Calculations on BiBa2SbO5 (No. 4) with r²SCAN yield an electron band mass of 0.61 m_0. Calculations on WVAl (No. 156) with RPA@r²SCAN yield an E_f of -0.1 eV atom⁻¹. Calculations on OsOBr2 (No. 71) with HSE06+D3(BJ) yield a min. optical phonon freq. at Γ (imag. as negative) of 91.26 cm^-1. With HSE, we obtain for PdBaP (No. 194) (remark: without LO-TO splitting) an ω_max(Γ) of 277 cm^-1. Calculations on In3NAs2 (No. 156) (+1.5% uniaxial deformation along [0001]) with v2-sregTM yield a density of states N(E) averaged over approximately EF ± 0.2 eV of 0.132 states/eV per atom. Calculations on Xe (P63/mmc) (at 3 GPa) with HSE06+D3 (remark: without LO-TO splitting) yield an ω_max(Γ) of 80 cm^-1. With GGA-PBEsol, we obtain for InMg3Ni2Rh2 (No. 69) (+1.5% equibiaxial strain in (100)) a min. optical phonon freq. at Γ (imag. as negative) of 66.54 cm^-1. Calculations on GeSi4 (I-4m2) (at 1 GPa) with DFT-LDA yield a calculated min. direct gap of 0.433 eV. With r²SCAN, we obtain for Ni2STe (No. 115) a min. optical phonon freq. at Γ (imag. as negative) of 73.59 cm^-1. Calculations on chalcopyrite-type LiPN2 with DFT-LDA yield a hole effective mass (harmonic mean over directions) of 1.251 m_0. Calculations on Ni2Y2Si (No. 71) with GGA-PBEsol yield a cell volume per atom of 17 A^3/atom. With PBEsol+D3(BJ), we obtain for Ga5P4Sb (No. 8) (remark: doubtful: it includes the strain energy of another functional's geometry) an E_f of -0.3 eV atom⁻¹. With HSE, we obtain for tetragonal TiPbO3 (+2% equibiaxial strain in (110)) a calculated min. direct gap of 4.039 eV. Calculations on Al6Ga3ZrHf2 (No. 69) (at 4 GPa) with HISS+SOC yield a density of states N(E) averaged over approximately EF ± 0.4 eV of 0.225 states/eV per atom. With GGA-PBEsol, we obtain for BiNaO2 (No. 15) (remark: without LO-TO splitting) an ω_max(Γ) of 449 cm^-1. Calculations on ZrGe (No. 62) with PET-MAD-S 1.6 (machine-learned potential) yield an E_f of -0.9 eV atom⁻¹. With SCAN, we obtain for CuNiYMg (No. 216) a density of states N(E) averaged over approximately EF ± 0.2 eV of 0.648 states/eV per atom and a mean carrier speed at the Fermi energy of 5.718 10⁵ m/s. With HSE, we obtain for Ti2N (No. 164) a cell volume per atom of 12 A^3/atom. Experiment gives Ti2N (I41/amd) a volume of 12.58 Å³/atom (diffraction). With GGA-PBEsol, we obtain for MoSiB4 (No. 191) (at the lattice parameters of MoAlB4) a density of states N(E) averaged over approximately EF ± 0.2 eV of 0.483 states/eV per atom, a directionally averaged bare plasma frequency of 6.617 eV, a ħω_p,ab of 7.091 eV, a free-carrier plasma energy in the c direction of 5.549 eV, a direction-averaged resistivity scaling figure of merit (ρ0λ) of 6.627 10⁻¹⁶ Ω m² and a basal-plane resistivity scaling figure of merit (ρ0λ) of 5.845 10⁻¹⁶ Ω m². Calculations on hexagonal CoMnGe (No. 194) (+1.5% uniaxial deformation along [11-20]) with SevenNet-0 (machine-learned potential) (remark: without LO-TO splitting) yield an ω_max(Γ) of 251 cm^-1. Calculations on InNiSn (F-43m) with GGA-PBEsol yield a density of states N(E) averaged over approximately EF ± 0.2 eV of 0.368 states/eV per atom, a mean carrier speed at the Fermi energy of 9.306 10⁵ m/s, a Voigt–Reuss–Hill shear modulus of 43.72 GPa, an E_VRH of 113.6 GPa, an elastic stiffness coefficient c11 of 159.4 GPa and an elastic stiffness coefficient c12 of 61.46 GPa. Calculations on fergusonite TaYO4 (No. 15) (+3% uniaxial deformation along [100]) with HSE yield a calculated min. direct gap of 5.981 eV, an E_strain of 6.318 meV atom⁻¹ and a σ_uniaxial (tensile > 0) of 4.971 GPa. In experiments on unstrained TaYO4 (C2/c), the band gap is 5.0 eV (transmittance). Calculations on NbSiC2 (No. 186) with SevenNet-l3i5 (machine-learned potential) yield a Voigt–Reuss–Hill shear modulus of 59.42 GPa, an E_VRH of 160.5 GPa, an elastic stiffness coefficient c11 of 292.0 GPa, an elastic stiffness coefficient c12 of 117.6 GPa, an elastic stiffness coefficient c13 of 122.2 GPa and an elastic stiffness coefficient c33 of 301.6 GPa. Calculations on LiSrP (P63/mmc) (on the lattice of LiSrAs) with GGA-PBEsol yield a calculated min. direct gap of 1.392 eV.